DFT results

Task: estimate the r²SCAN result for Tl2AgCuS2 (Pccm).
Answer: electronic permittivity 12.25, lowest optical vibration 29 cm⁻¹, highest vibration at Γ, with the longitudinal shift 244 cm⁻¹ and frequency of Cu in step with its own copies 80 cm⁻¹

Q: What does r²SCAN+rVV10 give for Na2GeTe3 (Cmc21)?
A: The formation energy is -0.6 eV per atom.

Task: estimate the r²SCAN result for Y2In (P63/mmc).
Answer: share of sunlight that a flat surface absorbs 50 %, plasmonic quality −ε1/ε2 at 633 nm 0.00, reflectance at 633 nm 49 %, transmittance of daylight through a film 10 nm thick 33 %, contrast of the reflectance between polarisations at 633 nm 5 points and mean ε2 of the transitions between bands from 800 to 2500 nm 23.7

Q: What does PET-OMAD, Reuss's bound at 300 K (on a structure that the potential relaxed and DFT didn't) give for rhombohedral Tl₃Au₄ (R3̄m)?
A: The Reuss bulk modulus at 300 K by a learned potential is 67 GPa.

Q: What does r²SCAN give for cubic Rh₃LaC (Pm3̄m)?
A: The density is 10.02 g/cm³, the energy above competing phases is 39 meV/atom and the states at Fermi level is 0.18 per eV per atom.

Task: estimate the r²SCAN+D4 result for Te4I4Br4 (I-4).
Answer: density 4.39 g/cm³ and energy above competing phases 67 meV/atom

Q: What does r²SCAN, from the Fermi surface give for orthorhombic WV (Imma)?
A: The mean plasma frequency is 6.53 eV.

Q: What does r²SCAN+rVV10 give for CsIBr2 (Pnma)?
A: The computed band gap is 2.4 eV.

Q: What does r²SCAN+D4, from the Fermi surface give for trigonal Ta₂BSe₂ (P3̄m1)?
A: The mean plasma frequency is 3.86 eV.

Q: What does HSE give for monoclinic Li₄CN₂F₂ (C2/m)?
A: The volume is 10 Å³ per atom.

Q: What does HSE give for rhombohedral Y₂SiCl₂ (R3̄m)?
A: The computed band gap is 0.3 eV.

Task: estimate the r²SCAN result for trigonal PbTl₂Sc₆Y₃C₃ (P3̄m1).
Answer: volume 20 Å³ per atom

Task: estimate the r²SCAN result for ice XIc (water).
Answer: largest coupling of a longitudinal thickness vibration 41.1 %, largest longitudinal piezoelectric strain coefficient 24.6 pC/N, largest longitudinal piezoelectric stress coefficient 0.48 C/m², largest longitudinal piezoelectric voltage coefficient 821.0 mV m/N, hydrostatic piezoelectric coefficient 26.4 pC/N and largest piezoelectric shear coefficient 17.4 pC/N

Task: estimate the an independent-particle absorption spectrum (r²SCAN, shifted to HSE06's gap) result for cubic ZrIn₂Br₆ (Fm3̄m) (remark: by direct transitions alone, 0.33 eV above the indirect gap).
Answer: photon energy at which absorption reaches 1 per μm 3.79 eV

Q: What does HSE06, changed by as much as spin-orbit coupling changes PBE's give for Ba2BiTaO6 (R-3) (gap: HSE06, wavelength: 589, thickness: 500)?
A: The computed band gap with spin-orbit coupling is 3.05 eV.
Experiment gives Ba2BiTaO6 (R-3) a band gap of 3.2 eV (film, 40 nm, optical absorption).

Task: estimate the r²SCAN, for the best-conducting or the mean polarisation result for monoclinic Mo₂SbS₂ (P2₁/m) (remark: above a zero of ε1 at 0.84 eV that is too damped to count).
Answer: energy of the lowest plasmon for the best-conducting or the mean polarisation 21.70 eV

Q: What does GGA-PBE give for cubic Tl₂YCa (Fm3̄m)?
A: The formation energy is -0.4 eV per atom.

Q: What does r²SCAN give for LiCdZn (Pnma)?
A: The volume is 17 Å³ per atom.

Q: What does r²SCAN+rVV10, from the optical spectrum give for MgPtSn (F-43m)?
A: The plasma energy of the free electrons is 7.42 eV.

Q: What does r²SCAN give for rhombohedral CdMgO₂ (R3̄m)?
A: The density-of-states mass of the electrons is 0.257 mₑ, the electron mass in the lightest direction is 0.241 mₑ, the electron mass in the heaviest direction is 0.275 mₑ, the electrons' distance to the next band at their edge is 4.78 eV, the density-of-states mass of the holes is 10.628 mₑ and the hole mass in the lightest direction is 0.78 mₑ.

Q: What does r²SCAN+rVV10 give for rhombohedral PtBiI (R3̄m)?
A: The volume is 29 Å³ per atom.

Q: What does r²SCAN+rVV10 give for tetragonal SnPb₂Na (P4/mmm)?
A: The density is 8.33 g/cm³, the energy above competing phases is 26 meV/atom, the cohesive energy is 2.83 eV/atom and the states at Fermi level is 0.53 per eV per atom.

Q: What does r²SCAN give for trigonal AlCaTeBr₃ (P3m1)?
A: The density is 3.51 g/cm³, the energy above competing phases is 3 meV/atom and the cohesive energy is 3.59 eV/atom.

Task: estimate the r²SCAN result for orthorhombic Tc₂ReTa₃ (Cmmm).
Answer: volume 16 Å³ per atom

Q: What does the free ion's multiplets give for monoclinic Sc₃Dy₂S₆ (C2/m)?
A: The free f ion's effective moment at 300 K is 10.6 μB.

Q: What does r²SCAN, of the electrons alone, at long wavelengths give for tetragonal KNaN₆ (I422)?
A: The refractive index is 1.604 and the birefringence is 0.253.

Q: What does the free ion's multiplets give for CsTmS2 (P63/mmc)?
A: The free f ion's effective moment at 300 K is 7.6 μB.

Q: What does r²SCAN give for 3R-tantalum carbosulfide?
A: The width of the hyperbolic range of photon energy is 0.00 eV, the chroma C* is 7, the lightness L* is 69, the redness a* is -5, the yellowness b* is 5 and the least plasma energy over polarisations is 1.87 eV.

Q: What does r²SCAN give for monoclinic Ru₂La₅ (C2/c)?
A: The volume is 30 Å³ per atom.

Task: estimate the r²SCAN result for NiCuSn2 (P63/mmc).
Answer: magnetic moment 0.0 μB per atom

Task: estimate the HSE result for monoclinic CaBaAs₂O₇ (P2₁/c).
Answer: computed least direct gap 5.82 eV

Q: What does HSE give for TaNS (Pmmn)?
A: The computed least direct gap is 1.66 eV.